crystal	symmetry	case	observed	method	remark	result
TiV2Ru	F-43m	under 6 GPa pressure	-	LAK	-	DOS near EF (about ±0.2 eV) 1.194 states/eV per atom; Fermi-surface average of vF 3.544 10⁵ m/s
Ta4CP	C2/m	-	-	r²SCAN	-	DOS near EF (about ±0.2 eV) 0.392 states/eV per atom
MgHf2B6	P6/mmm	-	-	DFT-LDA	-	DOS near EF (about ±0.2 eV) 0.158 states/eV per atom
CaYPt2	P4/mmm	-	-	r2SCAN+rVV10	-	DOS near EF (about ±0.2 eV) 0.402 states/eV per atom; Fermi-surface average of vF 7.455 10⁵ m/s
Hf3TaN4	Pmm2	+2.25% strain along the [100] axis, no transverse cell relaxation	-	DFT-LDA	-	DOS near EF (about ±0.2 eV) 0.320 states/eV per atom
Na3AgTe	P63/m	-	-	GGA-PBEsol	doubtful	DOS near EF (about ±0.2 eV) 0.209 states/eV per atom
ZrRuIrSi2	I-4m2	-	-	r²SCAN	-	DOS near EF (about ±0.2 eV) 0.384 states/eV per atom; Drude plasma energy ħω_p averaged over directions 4.760 eV; in-plane Drude plasma frequency 4.202 eV; c-axis Drude plasma frequency 5.715 eV; (ρλ)_avg over directions 14.29 10⁻¹⁶ Ω m²; product of resistivity and electron mean free path in the ab plane 16.93 10⁻¹⁶ Ω m²
CuAsS	P-3m1	-2.4% biaxial strain in the (10-10) plane, other dimensions held	-	r²SCAN	-	DOS near EF (about ±0.2 eV) 0.246 states/eV per atom; energy difference ΔE with respect to the unstrained lattice 13.08 meV per atom; mean biaxial stress (tension positive) -4.857 GPa
Cr6O	P-31m	-	-	r2SCAN+rVV10	-	DOS near EF (about ±0.2 eV) 0.964 states/eV per atom
Ti2Co	I4/mmm	at 4 GPa	-	GGA-PBEsol	-	DOS near EF (about ±0.2 eV) 0.860 states/eV per atom; Fermi-surface average of vF 2.768 10⁵ m/s; spin polarization near EF 5.04 %; max. atomic spin moment ms 0.222 Bohr magnetons
W2AuPd3	Pmm2	+2.4% strain along the [001] axis, no transverse cell relaxation	-	MS-PBEl	-	DOS near EF (about ±0.2 eV) 0.521 states/eV per atom; energy difference ΔE with respect to the unstrained lattice 11.29 meV per atom; uniaxial stress (tension positive) 9.570 GPa
Sc4AgAl3	I4/mmm	-	-	HISS	-	DOS near EF (about ±0.2 eV) 0.444 states/eV per atom
Sc2ZnGa	Fm-3m	-	-	OFR2	-	DOS near EF (about ±0.2 eV) 0.639 states/eV per atom; Fermi-surface average of vF 3.309 10⁵ m/s
Cu4PtAl5	P4/mmm	in the Ir4PtAl5 lattice	-	r²SCAN	-	DOS near EF (about ±0.2 eV) 0.259 states/eV per atom
LiZrSe2	P-3m1	+1.5% strain along the [0001] axis, no transverse cell relaxation	-	HSE	-	DOS near EF (about ±0.2 eV) 0.354 states/eV per atom; Fermi-surface average of vF 5.912 10⁵ m/s; energy difference ΔE with respect to the unstrained lattice 1.296 meV per atom; uniaxial stress (tension positive) 1.350 GPa
Ti2GeN	R-3m	-	-	r2SCAN+D3(BJ)-ATM	doubtful: the average over energy may be far from the value at the Fermi level itself, and can even change the other way	DOS near EF (about ±0.2 eV) 0.600 states/eV per atom; Fermi-surface average of vF 4.242 10⁵ m/s
ZrVP	P-62m	in the ZrMoP lattice	-	GGA-PBEsol	-	DOS near EF (about ±0.2 eV) 0.902 states/eV per atom; spin polarization near EF -31.00 %; max. atomic spin moment ms 0.860 Bohr magnetons
Mn2AlB2 MAB phase	-	+1% uniaxial deformation along [100]	unstrained Mn2AlB2 (Cmmm): ordered moment 0.71 μB (for Mn, 1.6 K, neutron powder diffraction)	r²SCAN	-	DOS near EF (about ±0.2 eV) 0.319 states/eV per atom; spin polarization near EF 60.06 %; max. atomic spin moment ms 0.530 Bohr magnetons; energy difference ΔE with respect to the unstrained lattice 0.935 meV per atom; uniaxial stress (tension positive) 3.557 GPa
Zn2Ga2Sn	P-3m1	-	-	GGA-PBEsol	-	DOS near EF (about ±0.2 eV) 0.387 states/eV per atom; Drude plasma energy ħω_p averaged over directions 9.290 eV; in-plane Drude plasma frequency 8.625 eV; c-axis Drude plasma frequency 10.49 eV; (ρλ)_avg over directions 7.694 10⁻¹⁶ Ω m²; product of resistivity and electron mean free path in the ab plane 8.857 10⁻¹⁶ Ω m²
Pd6Ge2S	P-62m	-	-	MS2	-	DOS near EF (about ±0.2 eV) 0.372 states/eV per atom
Cr6PdPtN2	Fm-3m	+2.25% shear strain between [001] and [110]	-	optB88-vdW	-	DOS near EF (about ±0.2 eV) 1.393 states/eV per atom; max. atomic spin moment ms 0.006 Bohr magnetons
CaZn2Sn	Fm-3m	-	-	r2SCAN+rVV10	-	DOS near EF (about ±0.2 eV) 0.243 states/eV per atom
Ta3Nb4	I4/mmm	-1.5% (110) biaxial strain	-	mBEEF	-	DOS near EF (about ±0.2 eV) 1.471 states/eV per atom
ZrNiCuAl	F-43m	-	-	HSE	-	DOS near EF (about ±0.2 eV) 0.279 states/eV per atom; Fermi-surface average of vF 5.142 10⁵ m/s